Sc2TaBC (space group C2) / GGA-PBEsol / bulk modulus: 126 GPa
cubic AuCa4Mg (space group F-43m, no. 216) / GGA-PBEsol / bulk modulus: 29 GPa
tetragonal AgHfZr (space group P4/nmm, no. 129) / MACE-MPA-0 (machine-learned potential) (remark: doubtful: it relaxed to a cell whose proportions differ from the given one's by over 8%) / bulk modulus: 103 GPa
AlSb (space group P63/mmc) / MACE-MPA-0 (machine-learned potential) / bulk modulus: 51 GPa [observed: AlSb (F-43m): bulk modulus = 59.2 GPa (298 K, adiabatic)]
Ti5ReMo2 (space group Pmm2) / r²SCAN / bulk modulus: 158 GPa
rhombohedral Ga2Ru2V3 (space group R-3m, no. 166) / PET-OMAD-S (machine-learned potential) / bulk modulus: 203 GPa
Al2WO6 (space group P-31m) / GGA-PBEsol / bulk modulus: 257 GPa
orthorhombic AuGa2Pt (space group Pmc2_1, no. 26) / SevenNet-0 (machine-learned potential) (remark: doubtful: it relaxed to a cell whose proportions differ from the given one's by over 8%) / bulk modulus: 97 GPa
monoclinic In3O6Sn2Ti (space group C2/m, no. 12) / MACE-MPA-0 (machine-learned potential) / bulk modulus: 96 GPa
orthorhombic manganese tetraboride (space group Pnnm, no. 58) / GGA-PBEsol / bulk modulus: 287 GPa [observed: MnB4 (monoclinic, Peierls-distorted, P21/c): bulk modulus = 254 GPa (synchrotron powder X-ray diffraction in diamond anvil cell)]
Ag4Cu5 (space group C2/m) / EAM (force field) / bulk modulus: 119 GPa
monoclinic Mg2O8Si3 (space group C2/m, no. 12) / SevenNet-l3i5 (machine-learned potential) / bulk modulus: 170 GPa
orthorhombic Co5Si3 (space group Cmmm, no. 65) / PET-OMat-S (machine-learned potential) / bulk modulus: 222 GPa
tetragonal HgSnTe4Tl2 (space group I-42m, no. 121) / GGA-PBEsol / bulk modulus: 26 GPa
LiCN4H2O (space group P-1) / rVV10 / bulk modulus: 34 GPa
Ca5Ag (space group C2/m) / PET-MAD-S 1.6 (machine-learned potential) / bulk modulus: 23 GPa
V4CoRu3 (space group Im-3m) / GGA-PBEsol / bulk modulus: 259 GPa
orthorhombic AgCa2In (space group Pmma, no. 51) / GGA-PBEsol / bulk modulus: 40 GPa
monoclinic O4SbSc (space group P2_1/c, no. 14) / SevenNet-l3i5 (machine-learned potential) / bulk modulus: 171 GPa
tetragonal Co4GePtRu2Si4 (space group I4mm, no. 107) / MACE-MPA-0 (machine-learned potential) / bulk modulus: 205 GPa
triclinic AsBeMgP3Si2 (space group P1, no. 1) / r²SCAN / bulk modulus: 85 GPa
tetragonal Au8In (space group I4/mmm, no. 139) / GGA-PBEsol / bulk modulus: 160 GPa
KAcCl4 (space group P4/mmm) / HISS / bulk modulus: 28 GPa
orthorhombic Al2Ga2PSb3 (space group Amm2, no. 38) / GGA-PBEsol / bulk modulus: 58 GPa
cubic CoNbPb (space group F-43m, no. 216) / SevenNet-0 (machine-learned potential) / bulk modulus: 146 GPa
tetragonal Mg2Se5Zn3 (space group I-4m2, no. 119) / GGA-PBEsol / bulk modulus: 57 GPa
orthorhombic GeLa4P2 (space group Cmcm, no. 63) / GGA-PBEsol / bulk modulus: 61 GPa
GaAl2N2P (space group P3m1) / MACE-MPA-0 (machine-learned potential) / bulk modulus: 128 GPa
monoclinic Na2SbScSe4 (space group P2/m, no. 10) / GGA-PBEsol / bulk modulus: 43 GPa
tetragonal Ag2BaZn2 (space group I4/mmm, no. 139) / PET-MAD-S 1.6 (machine-learned potential) / bulk modulus: 45 GPa
tetragonal Br12Cs4PbSn3 (space group I4/m, no. 87) / MACE-MPA-0 (machine-learned potential) / bulk modulus: 17 GPa
CuHg2AlTe4 (space group Pmn21) / GGA-PBEsol / bulk modulus: 48 GPa